Calculated properties

PET-OMat-S (machine-learned potential) gives HfTa3CN3 in No. 38 a G_VRH of 120.1 GPa and an isotropic Young's modulus in the Voigt–Reuss–Hill (VRH) scheme of 317.4 GPa.

r²SCAN gives HfRu2N3 in No. 164 a DOS near E_F (about ±0.2 eV) of 0.612 states/eV per atom.

PW91 gives a sheet of BiSb3S6 (+1.6% biaxial strain in its plane) an E_vac − E_CBM of 5.22 eV.

PBE predicts that WRuO4 in No. 65 has a DOS near E_F (about ±0.2 eV) of 0.429 states/eV per atom.

PBE gives MgN2 in No. 139 a DOS near E_F (about ±0.2 eV) of 0.533 states/eV per atom and a ⟨v_F⟩ of 4.079 10⁵ m/s.

LDA gives AsAl3B4N8 in Pmm2 (remark: doubtful: it includes the strain energy of another functional's geometry) an E_form of -0.61 eV atom⁻¹.

r²SCAN gives a 2D sheet of WSeTe (remark: doubtful) a VBM depth below vacuum of 4.71 eV.

PBE predicts that PbSb2O6-type SrSb2O6 in No. 162 (remark: without LO-TO splitting) has a highest phonon wavenumber at q = 0 (without LO–TO splitting) of 629 cm^-1.

PBE0@PBE gives SrZrO3 in Amm2 a calculated min. direct gap of 6.364 eV.

LDA gives Co4Pt3Pd in Pmmm (at 16 GPa) a DOS near E_F (about ±0.2 eV) of 1.155 states/eV per atom, a degree of spin polarisation around E_F of -45.73 % and a maximum site-projected spin moment of 1.670 Bohr magnetons.

PET-OMat-S (machine-learned potential) gives CrMnO4 in Cmmm (-1.5% uniaxial strain along [100]) an energy relative to the unstrained structure of 2.747 meV atom⁻¹ and a σ_uniaxial (tensile > 0) of -6.057 GPa.

PBE predicts that PtPdGe2 in No. 31 has a DOS near E_F (about ±0.2 eV) of 0.280 states/eV per atom.

PBE+D2 gives MnCoOS in Cm (-1% uniaxial strain along [010]) a magnetization M of 0.00 μ_B/atom.

PBEsol0 predicts that Cd5MnS5Se in No. 156 (at 0.5 gigapascals) has a maximum site-projected spin moment of 4.397 Bohr magnetons.

PBEsol gives chalcopyrite MgSiAs2 an elastic Debye temperature θ_D of 319.3 K.

r²SCAN predicts that Hf2CGe in No. 44 has a DOS near E_F (about ±0.2 eV) of 0.664 states/eV per atom and a ⟨v_F⟩ of 3.467 10⁵ m/s.

PET-MAD-S 1.6 (machine-learned potential) predicts that In2Ga3AlSb6 in P3m1 has an incompressibility of 46 GPa.

HSE06@PBE predicts that SnGeSiN4 in No. 11 ((001) plane strained biaxially by -1%) has a calculated energy band gap of 3.36 eV.

PBEsol gives Pb3ZrTi2O9 in Pm (+3.6% biaxial strain in the (001) plane, other dimensions held) (remark: doubtful) an electron effective mass m* of 1.15 m0.

PET-OMat-S (machine-learned potential) predicts that Ba2ZrTiO6 in Fm-3m (+2% biaxial strain in the (001) plane, other dimensions held) has a lowest Γ-point phonon frequency excluding acoustic modes (imaginary reported as negative) of -178.5 cm^-1.

rSCAN predicts that CoAgCu2 in No. 166 (remark: doubtful: it includes the strain energy of another functional's geometry) has an E_form of 0.21 eV atom⁻¹.

PBEsol gives InGa5SbAs5 in P3m1 (+2% biaxial strain in the (0001) plane) an energy relative to the unstrained structure of 7.577 meV atom⁻¹ and an avg. in-plane stress (+ = tension) of 2.481 GPa.

PET-OMat-S+D3(BJ) (machine-learned potential) gives CuAu-ordered In0.5Ga0.5P in No. 115 an atomic volume of 22.8 Å³/atom.

LAK predicts that SnSrTi2O6 in No. 123 (remark: doubtful) has an electron effective mass m* of 0.70 m0.

PBEsol gives NaSbO3 in No. 63 an electron effective mass m* of 0.48 m0.

PBE predicts that GeScSbSe4 in No. 119 (remark: doubtful: it includes the strain energy of another functional's geometry) has an E_form of -0.65 eV atom⁻¹.

PBEsol predicts that W2CoNi in No. 225 (at 6 gigapascals) has a cell parameter a of 5.880 Å, a density of 15.85 g/cm3, a nearest-neighbor distance averaged over all atoms of 2.546 Å and a ⟨d⟩ from the W site to its 8 NNs of 2.546 Å.

rev-vdW-DF2 predicts that SnSe in No. 129 has an atomic volume of 27.5 Å³/atom. As measured, SnSe (Fm-3m) has a volume of 27.27 Å³/atom (diffraction).

PET-MAD-S 1.6 (machine-learned potential) gives CSi3 in R3m (remark: without LO-TO splitting) a highest phonon wavenumber at q = 0 (without LO–TO splitting) of 768 cm^-1.

HSE06@PBE gives rocksalt KF (+1.5% [111] uniaxial strain, lateral dimensions fixed) a calculated energy band gap of 8.32 eV. When unstrained KF (Fm-3m) is measured, the band gap is 10.8 eV.

PBE0@PBE predicts that a 2D sheet of PbCl2 has a calculated energy band gap of 4.72 eV.

r²SCAN gives cubic RbPbBr3 in No. 221 an atomic volume of 41.3 Å³/atom.